DFT results

Formula & Symmetry & System & Theory & Remark & Result & lab value \\
\hline
rutile GeO$_{2}$ & P4$_{2}$/mnm, no. 136 & +0.75% uniaxial strain along [001] & GGA-PBEsol & - & volume 9.4 Å³ per atom & unstrained GeO2 (P42/mnm): volume = 9.26 Å³/atom (diffraction) \\
tetragonal BaO$_{3}$Ti & - & - & GGA-PBEsol & - & volume 12.7 Å³ per atom & volume = 12.86 Å³/atom (diffraction) \\
C15 Laves phase TaV$_{2}$ & - & +1.2% biaxial strain in the (001) plane & PET-OMAD-S (machine-learned potential) & without LO-TO splitting & highest zone-center phonon frequency 378 cm⁻¹ & - \\
CdCl$_{6}$PbRb$_{2}$ & P4/mmm, no. 123 & at 1.5 GPa & GGA-PBEsol & - & change in volume -4.700 % & - \\
Ga$_{2}$Ge$_{2}$S$_{5}$ & P$\bar{3}$m1, no. 164 & - & LDA & - & volume 18.2 Å³ per atom & - \\
NbO$_{6}$Pb$_{2}$Zr & P4/mmm, no. 123 & +1% uniaxial strain along [001] & GGA-PBEsol & - & lattice constant a 4.076 Å; lattice constant c 8.246 Å; density 8.417 g/cm³; mean distance to the nearest neighbour 2.197 Å; shortest distance from O to its first shell of neighbours 2.004 Å; longest distance from O to its first shell of neighbours 2.119 Å & - \\
CdHgSTe & P3m1, no. 156 & - & Stillinger-Weber (force field) & - & lowest optical phonon at the zone centre (negative if imaginary) 55.77 cm⁻¹ & - \\
MoTaW$_{2}$ & F$\bar{4}$3m, no. 216 & - & GGA-PBEsol & - & density of states within about 0.2 eV of the Fermi level 0.423 states/eV per atom; mean Fermi velocity 7.629 10⁵ m/s; shear modulus (Hill average) 128.0 GPa; Young's modulus (Hill average) 334.3 GPa; elastic constant C11 491.1 GPa; elastic constant C12 184.4 GPa & - \\
Br$_{3}$P & P6$_{3}$, no. 173 & +0.5% biaxial strain in the (0001) plane & r2SCAN+D3(BJ) & - & energy relative to the unstrained cell 0.015 meV/atom; mean in-plane stress, positive in tension 0.043 GPa & - \\
GeSSe & P3m1, no. 156 & - & MS2 & doubtful: the gap is so narrow that the bands may be inverted & mean electron effective mass 0.33 electron masses & - \\
L12 Ag$_{3}$Mg & - & +0.5% biaxial strain in the (001) plane & MACE-MPA-0 (machine-learned potential) & - & energy relative to the unstrained cell 0.154 meV/atom; mean in-plane stress, positive in tension 0.267 GPa & - \\
CsCl-type AlSc & - & - & GGA-PBE & without LO-TO splitting & highest zone-center phonon frequency 279 cm⁻¹ & - \\
AlInSb$_{2}$ & P$\bar{4}$m2, no. 115 & - & GGA-PBE & - & calculated band gap 0.26 eV & - \\
defect chalcopyrite CdGa$_{2}$S$_{4}$ & - & - & HSE06@PBE & - & calculated band gap 3.27 eV & band gap = 3.44 eV \\
Sr2SbCl & P3m1 & on the lattice of Ca2SbCl & GGA-PBEsol & - & mean distance to the nearest neighbour 2.870 Å; mean distance from the Sr site to its first shell of neighbours 3.021 Å & - \\
CuGaSTe & I212121 & - & GGA-PBE & - & longest distance from Te to its first shell of neighbours 2.624 Å & - \\
Ge2HfTiO6 & Fm-3m & - & GGA-PBE & doubtful & hole mass (harmonic mean over directions) 1.590 m_e & - \\
CoRuGeSi & P4mm & -3% biaxial strain in the (110) plane & MACE-MPA-0 (machine-learned potential) & - & volume 12.6 Å³ per atom & - \\
CuGa$_{2}$O$_{4}$ & Fd$\bar{3}$m, no. 227 & on the lattice of MnGa2O4 & GGA-PBE & - & mean distance to the nearest neighbour 2.029 Å; mean distance from the Cu site to its 4 nearest neighbours 2.026 Å & - \\
BaCa$_{2}$F$_{6}$ & P$\bar{3}$m1, no. 164 & - & GGA-PBEsol & - & formation energy -3.89 eV per atom & - \\
In2SbAs & P-4m2 & - & GGA-PBE & without LO-TO splitting & highest zone-center phonon frequency 184 cm⁻¹ & - \\
zinc-blende AsGa & F$\bar{4}$3m, no. 216 & - & PBE+D3(BJ) & - & volume 23.4 Å³ per atom & volume = 22.59 Å³/atom (diffraction) \\
FeLaO$_{3}$ & Pnma, no. 62 & +2.25% biaxial strain in the (010) plane & GGA-PBEsol & - & volume 11.5 Å³ per atom & unstrained FeLaO3 (Pnma): volume = 12.14 Å³/atom (275 K, diffraction) \\
Na & Im-3m & - & WC & - & density of states within about 0.2 eV of the Fermi level 0.461 states/eV per atom; mean Fermi velocity 10.66 10⁵ m/s & - \\
B2 TiRu & Pm-3m & - & r²SCAN & - & bulk modulus 231 GPa & - \\
MoN$_{3}$W$_{2}$ & R3, no. 146 & +1.6% biaxial strain in the (0001) plane & GGA-PBE & - & density of states within about 0.4 eV of the Fermi level 0.679 states/eV per atom & - \\
rhombohedral KNbO$_{3}$ & R3m, no. 160 & - & LDA & - & energy relative to the Amm2 structure -0.05 meV/atom & - \\
Ge$_{5}$Sn$_{7}$ & Cm, no. 8 & - & r²SCAN & doubtful: it includes the strain energy of another functional's geometry & formation energy 0.08 eV per atom & - \\
AlBN2 & R3m & - & GGA-PBEsol & - & mean electron effective mass 0.42 electron masses & - \\
BaCr$_{2}$O$_{6}$Sr & Fm$\bar{3}$m, no. 225 & - & GGA-PBEsol & - & density of states within about 0.2 eV of the Fermi level 0.711 states/eV per atom; largest spin moment on one atom 1.583 μB & - \\
BaLu$_{2}$O$_{7}$V$_{2}$ & Imm2, no. 44 & - & PBE+U & - & lattice constant a 3.846 Å; lattice constant b 19.51 Å; lattice constant c 4.091 Å & - \\
Ba$_{2}$O$_{6}$SnTi & P4/mmm, no. 123 & -1% biaxial strain in the (001) plane & MACE-MPA-0 (machine-learned potential) & - & volume 13.7 Å³ per atom & - \\